DFT results

Formula & Symmetry & Case & Functional & Remark & Result & expt. \\
\hline
Cr2As & Fm-3m & - & LDA & not the ground state; doubtful: it includes the strain energy of another functional's geometry & formation energy from the elements 0.42 eV atom⁻¹ & - \\
tetragonal cesium lead tribromide & - & +2.4% biaxial strain parallel to (001), zero out-of-plane strain & DD-RSH-CAM & - & theoretical direct band gap 3.390 eV & - \\
Co4Ag & R-3m & - & MACE-MPA-0 (machine-learned potential) & - & shear modulus (VRH average) 69.75 GPa; VRH Young's modulus 182.4 GPa; elastic stiffness constant C11 292.2 GPa; elastic stiffness constant C12 122.0 GPa; elastic stiffness constant C13 75.92 GPa; elastic stiffness constant C33 290.2 GPa & - \\
Sn3ZnO4 & Amm2, No. 38 & - & HSE06 & - & theoretical bandgap 1.30 eV & - \\
C14H24Si2 & C2/m & at 1 GPa & HSE06+D3 & - & theoretical direct band gap 5.683 eV; harmonic mean of the directional hole effective masses 2.486 m0 & - \\
rock salt indium(III) phosphide & Fm-3m, No. 225 & -1.5% isotropic strain within the (001) plane & GFN1-xTB (tight binding) & - & E_strain 8.027 meV per atom; average in-plane stress (tensile positive) -4.611 GPa & - \\
AlBiS & Cmc2_1, No. 36 & -2% isotropic strain within the (001) plane & HSE06 & - & theoretical bandgap 0.00 eV & - \\
L10 CoPt & - & -2.25% isotropic strain within the (001) plane & PBEsol+SOC & - & net magnetic moment μ 1.04 μ_B/atom & unstrained CoPt (P4/mmm): net moment = 1.2 μB/atom \\
SrCuSe2 & Cmcm & -2.4% biaxial strain in the (001) plane & r2SCAN & - & unit cell dimension a 4.184 Å; lattice parameter b 19.95 Å; c-axis lattice parameter 4.849 Å; D_calc 5.072 g/cm3; ⟨d_NN⟩ 2.487 Å; shortest Cu–X distance (X in the first shell) 2.300 Å & - \\
Nb2MoWO10 & P-4m2, No. 115 & - & mBEEF & - & N(E) within ~0.4 eV of E_F 0.300 states/eV per atom & - \\
Mn6NiBi2 & P-62m & -1% biaxial strain in the (10-10) plane & HSE06 & doubtful & spin polarisation in the vicinity of the Fermi level 20.10 % & - \\
Pd4Cu3Sn2 & C2/m, No. 12 & - & r2SCAN+D3(BJ)-ATM & - & theoretical bandgap 0.00 eV & - \\
MgSnSe2 & C2/m & - & LDA & - & cell volume per atom 23.6 Å³ per atom & - \\
CaGeBr6 & Fm-3m, No. 225 & - & PET-MAD-S 1.6 (machine-learned potential) & - & cell volume per atom 38.4 Å³ per atom & - \\
La2Ir4GaGe3 & P-4m2, No. 115 & - & r2SCAN & - & formation energy from the elements -0.86 eV atom⁻¹ & - \\
Ni3Si & Pm-3m & +1.2% shear strain between [110] and [001] & PET-OMAD-S (machine-learned potential) & - & E_strain 0.631 meV per atom; shear stress 1.607 GPa & - \\